PBEsol predicts that BaTiO3 (Pm) (+1.5% biaxial strain in the (001) plane) (remark: doubtful) has a cell length a of 4.028 Å, a lattice parameter c of 3.997 Å, an average nearest-neighbor distance ⟨dNN⟩ of 2.106 Å, a smallest first-neighbour distance of oxygen of 1.851 Å and a distance from O to its farthest first-shell neighbor of 2.021 Å. r2SCAN gives NaCuSe (P4/nmm) (+2.4% uniaxial strain along [110]) a minimum optical phonon frequency ω_min at the Γ point (imaginary modes negative) of 41.37 cm-1. PBEsol predicts that In₂AsSb (Pmn2₁) has a compression modulus of 48 GPa. PET-OMAD-S (machine-learned potential) predicts that In₂AlP₃ (I-4m2) has an atomic volume of 24 Å³ per atom. PBE predicts that PrFe₂Co₃Si₃ (Cmcm) has a formation energy of -0.5 eV atom⁻¹. PBE+D3(BJ) gives AgNO3 (R3m) an average high-frequency dielectric constant of 3.305, a n∞ (orientational average) of 1.818 and a birefringence (ne − no) of -0.348. In the lab, AgNO3 (Pbca) shows a refractive index of 1.74 (at 589 nm). HSE06 gives FeNiO₂ (P4/mmm) a highest spin moment of any atom of 3.665 μB. PBEsol gives Cu₂MgHfSe₄ (P-3m1) a theoretical density of 5.829 g/cm³, an average nearest-neighbor distance ⟨dNN⟩ of 2.330 Å, a cell length a of 3.757 Å, a lattice parameter c of 15.05 Å and a mean first-shell distance ⟨R⟩ for the Se site of 2.495 Å. PBE+D3(BJ) gives InGaSeTe (R3m) an atomic volume of 30 Å³ per atom. HSE06 gives MgGeO3 (R32) (+2.4% biaxial strain in the (0001) plane, other dimensions held) a calculated Eg (direct) of 4.450 eV. Experiment gives unstrained MgGeO3 (Pbca) an optical gap of 5.68 eV (polycrystal, 295 K, diffuse reflectance). PBE gives CdPbS₂ (P4/mmm) a theoretical density of 6.622 g/cm³, an average nearest-neighbor distance ⟨dNN⟩ of 2.883 Å, a cell length a of 4.085 Å, a lattice parameter c of 5.765 Å and an average of the 6 shortest interatomic distances from the Cd site of 2.887 Å. rSCAN gives a sheet of CaZnCl4 an electron affinity χ of 3.5 eV.